Computed values

Zr2NbN3 [Immm] by SOGGA => cell volume per atom 11.3 Å^3/atom
TaAu [P4/nmm] by hybrid DFT (HSE06) => cell volume per atom 17.6 Å^3/atom
Y2PdAg [P4/mmm], -1% biaxial strain in the (110) plane by DFT (PBEsol) => cell volume per atom 21.7 Å^3/atom
delafossite silver gallium oxide [R-3m], +2% [11-20] uniaxial strain by PET-OMAD-S (machine-learned potential) => cell volume per atom 12.1 Å^3/atom; vs expt.: unstrained AgGaO2 (Pna21): volume = 13.59 Å³/atom (293 K, diffraction)
BaN2 [C2/c] by DFT (PBEsol) => cell volume per atom 17.8 Å^3/atom; vs expt.: volume = 18.37 Å³/atom (295 K, diffraction)
In3AlSb4 [I-42m] by DFT (r2SCAN) => cell volume per atom 33.6 Å^3/atom
Pd3Al [P4/mbm] by vdW-DF3-opt2 => cell volume per atom 14.6 Å^3/atom
InGa3As4 [Pmm2], (010) plane strained biaxially by -1% by PET-OMAD-S (machine-learned potential) => cell volume per atom 23.7 Å^3/atom
Ti4CuGa [I422] by DFT (PBEsol) => cell volume per atom 15.6 Å^3/atom
InAlB2Sb2P2 [Pmm2] by DFT (PBEsol) => cell volume per atom 19.6 Å^3/atom
BaCdO2 [R-3m] by vdW-DF-cx => cell volume per atom 16.6 Å^3/atom; vs expt.: BaCdO2 (Pnma): volume = 16.86 Å³/atom (diffraction)
eta-Hf3N2 [R-3m] by MACE-MPA-0 (machine-learned potential) => cell volume per atom 13.9 Å^3/atom
β-nickel monoaluminide, -2% [110] uniaxial strain by DFT (r2SCAN) => cell volume per atom 11.6 Å^3/atom; vs expt.: unstrained NiAl (Pm-3m): volume = 11.96 Å³/atom (diffraction)
In2Al2PAs3 [R3m] by DFT (PBEsol) => cell volume per atom 24.7 Å^3/atom
Ag4Ni [Fmmm] by hybrid DFT (HSE06) => cell volume per atom 16.2 Å^3/atom
K2Ca2IBr5 [Amm2] by mBEEF => cell volume per atom 35.1 Å^3/atom
Pb2GeSn [Pmm2] by hybrid DFT (HSE06) => cell volume per atom 35.2 Å^3/atom
BaYAgSSe2 [Cmcm] by DFT (PBEsol) => cell volume per atom 24.8 Å^3/atom
In4Al2N3Sb3 [P3m1] by HISS => cell volume per atom 21.9 Å^3/atom
TaW2CN2 [C2], at p = 5 GPa by DFT (PBEsol) => cell volume per atom 10.2 Å^3/atom
HfTiMnNi [P4mm] by vdW-DF-cx => cell volume per atom 14.1 Å^3/atom
AgAlTe2 (silver aluminum telluride) [P3m1] by hybrid DFT (HSE06) => cell volume per atom 26.9 Å^3/atom; vs expt.: AgAlTe2 (I-42d): volume = 29.31 Å³/atom (diffraction)
Pb4CdSnS6 [P-3m1] by DFT (r2SCAN) => cell volume per atom 25.2 Å^3/atom
NiGe (nickel germanide) [P213] by DFT (PBEsol) => cell volume per atom 12.6 Å^3/atom; vs expt.: NiGe (Pnma): volume = 13.40 Å³/atom (diffraction)